First-principles data

When UMoO5 (Pcca) is measured, the volume is 13.80 Å³/atom (293 K, diffraction). When UMoO5 (C2/c) is calculated with r2SCAN+U, the mean atomic volume is 13.7 Å^3/atom.
When Ta2VFe5B2 (P4/mbm) is calculated with DFT (r2SCAN), the mean atomic volume is 10.9 Å^3/atom.
In experiments on In2O3 (Ia-3), the electron mass is 0.3 m_e (crystalline). We ran DFT (r2SCAN) on In2O3 (indium oxide) (C2/m) and found that its electron effective mass along [010] is 0.21 m_0 and its electron effective mass perpendicular to that direction is 0.19 m_0.
When NbIr6Al5 (Immm) is calculated with DFT (r2SCAN), the electron occupation of the 4d subshell per niobium atom is 4.0, the occupied Nb 4d band centre relative to EF is -4.41 eV, the electron occupation of the 5d subshell per iridium atom is 8.1, the occupied Ir 5d band centre relative to EF is -3.71 eV, the electron occupation of the 3p subshell per aluminum atom is 2.2 and the occupied Al 3p band centre relative to EF is -5.11 eV.